{"formula": "YSc3InN5", "sg": "No. 8", "case": "neutral nitrogen vacancy defect (next to 2 In and 4 Sc), vs. pure elements, 30 atoms/cell", "xc": "GGA-PBEsol", "energy of formation [eV]": 2.31}
{"formula": "KLiAu2S2", "sg": "No. 38", "case": "(010)-oriented surface, 5.9 Å slab", "xc": "HSE06@PBE", "remark": "doubtful: the cells may differ in a second way, such as a distortion that only some of them made, so their differences needn't come from the stated change", "theoretical band gap [eV]": 2.92}
{"formula": "RuCu4Al10", "sg": "No. 166", "xc": "GGA-PBEsol", "length of lattice vector a [angstrom]": 4.057, "lattice parameter c [angstrom]": 50.18}
{"formula": "Fe2Pt3Ni3", "sg": "P4mm", "case": "Au substituting for Ni (next to 4 Fe, 6 Ni and 2 Pt), 16.7% Au", "xc": "WC", "electronic density of states near the Fermi level (within about 0.4 eV) [states/eV per atom]": 0.945, "spin polarization ratio near the Fermi energy [%]": -50.17, "total magnetization of the cell [Bohr magnetons]": 18.11, "maximum local spin moment [Bohr magnetons]": 3.088}
{"formula": "SnSiO4", "sg": "No. 5", "xc": "r²SCAN", "remark": "doubtful: it includes the strain energy of another functional's geometry", "E_form [eV per atom]": -2.23}
{"formula": "GeSiO4", "sg": "Cmmm", "case": "neutral Ge vacancy, 24-atom cell, from the pure elements", "xc": "MACE-MPA-0 (machine-learned potential)", "energy of formation [eV]": 10.10}
{"formula": "BiPd", "sg": "No. 194", "xc": "GGA-PBE", "E_form [eV per atom]": -0.25}
{"formula": "Ga2SbP", "sg": "No. 115", "xc": "GGA-PBE", "V/N [A^3/atom]": 25.4}
{"formula": "Ag", "case": "(111)-oriented surface, 21.1 Å slab", "xc": "GGA-PBEsol", "average nearest-neighbor distance [angstrom]": 2.862, "distance between the top and bottom atomic planes of the slab [angstrom]": 18.72, "shortest interatomic distance [angstrom]": 2.856}
{"formula": "Al2PAs", "sg": "No. 31", "case": "(110)-oriented surface, 3.4 Å slab", "xc": "HSE06@PBE", "ionization energy [eV]": 6.22}
{"formula": "CoCu", "sg": "No. 187", "case": "(11-20)-oriented surface, 4.9 Å slab", "xc": "GGA-PBEsol", "net magnetization [μB/atom]": 0.85}
{"formula": "InGa5P3As3", "sg": "No. 157", "xc": "PET-OMat-S (machine-learned potential)", "compression modulus [GPa]": 62}
{"formula": "alpha-PbO2", "sg": "Pbcn", "case": "(100) surface, 7.6 Å film", "xc": "r²SCAN", "conduction band minimum below the vacuum level [eV]": 7.30}
{"formula": "ScSbSTe2", "case": "two-dimensional crystal", "xc": "RPBE", "remark": "doubtful", "conduction band minimum below the vacuum level [eV]": 3.16}
{"formula": "TaWC", "sg": "No. 156", "case": "(11-20)-oriented surface, 4.6 Å slab", "xc": "GGA-PBE", "electronic density of states near the Fermi level (within about 0.2 eV) [states/eV per atom]": 0.799}
{"formula": "CdZnTe2", "sg": "No. 31", "case": "(100)-oriented surface, 6.8 Å slab", "xc": "r²SCAN", "ionization energy [eV]": 5.70}
{"formula": "CrBr3", "sg": "No. 148", "xc": "GGA-PBE", "net magnetization [μB/atom]": 0.75, "experiment": "saturation moment per atom 0.75 μB (layered rhombohedral, magnetization)"}
{"formula": "Na4Pd3AuPb4", "sg": "No. 21", "xc": "PET-OMat-S (machine-learned potential)", "compression modulus [GPa]": 43}
{"formula": "RuCuAl4", "sg": "I422", "case": "Ni substituting for Cu, 1 in 4", "xc": "GGA-PBEsol", "length of lattice vector a [angstrom]": 5.915, "lattice parameter c [angstrom]": 5.175, "mean distance between the dopant and its 10 nearest neighbours [angstrom]": 2.500, "volumetric strain based on volume per atom [%]": 0.159}
{"formula": "Ga3Te2Se", "case": "two-dimensional crystal", "xc": "GGA-PBEsol", "remark": "doubtful", "conduction band minimum below the vacuum level [eV]": 3.48}
{"formula": "TaWMo2Se8", "sg": "No. 25", "xc": "GGA-PBE", "remark": "doubtful", "electronic density of states near the Fermi level (within about 0.4 eV) [states/eV per atom]": 0.273}
{"formula": "TaNb", "sg": "No. 11", "case": "(100)-oriented surface, 5.6 Å slab", "xc": "GGA-PBEsol", "theoretical band gap [eV]": 0.00}
{"formula": "Hf3ZrTi2N6", "sg": "P-1", "case": "Nb substituting for Ti, 1 in 4", "xc": "GGA-PBEsol", "electronic density of states near the Fermi level (within about 0.4 eV) [states/eV per atom]": 0.353}
{"formula": "LiSbTe2", "sg": "No. 166", "case": "(11-20)-oriented surface, 4.3 Å slab", "xc": "HSE", "theoretical band gap [eV]": 1.67}
{"formula": "Li4PdCdIn2", "sg": "No. 160", "case": "gold at the cadmium position, 1-in-4 replacement", "xc": "PET-MAD-S 1.6 (machine-learned potential)", "ΔE_sub [eV]": -0.72}
{"formula": "SnO2", "case": "(110)-oriented film, ca. 7 Å thick, outermost tin exchanged for zirconium", "xc": "HSEsol", "conduction band minimum below the vacuum level [eV]": 3.79}
{"formula": "GeTiO3", "sg": "R-3", "case": "sheet, 2 layers", "xc": "GGA-PBE", "conduction band minimum below the vacuum level [eV]": 3.90}
{"formula": "NbSeTe", "sg": "No. 164", "case": "two-dimensional crystal, 3-layer", "xc": "rev-vdW-DF2", "remark": "doubtful", "work function φ [eV]": 5.52}
{"formula": "MgZr2O5", "sg": "No. 63", "case": "(001)-oriented surface, 5.2 Å slab", "xc": "GGA-PBEsol", "average nearest-neighbor distance [angstrom]": 1.927, "distance between the top and bottom atomic planes of the slab [angstrom]": 4.307, "shortest interatomic distance [angstrom]": 1.823}
{"formula": "CaSc2CO2", "sg": "No. 139", "xc": "GGA-PBE", "compression modulus [GPa]": 115}
{"formula": "Nb2AsP", "sg": "Imm2", "case": "(010) surface, 8.4 Å film", "xc": "DFT-LDA", "surface formation energy [J/m²]": 2.92}
{"formula": "MoCrSiGe", "sg": "No. 4", "case": "(001)-oriented surface, 9.7 Å slab", "xc": "GGA-PBE", "electronic density of states near the Fermi level (within about 0.2 eV) [states/eV per atom]": 0.684, "spin polarization ratio near the Fermi energy [%]": 16.15, "maximum local spin moment [Bohr magnetons]": 1.845}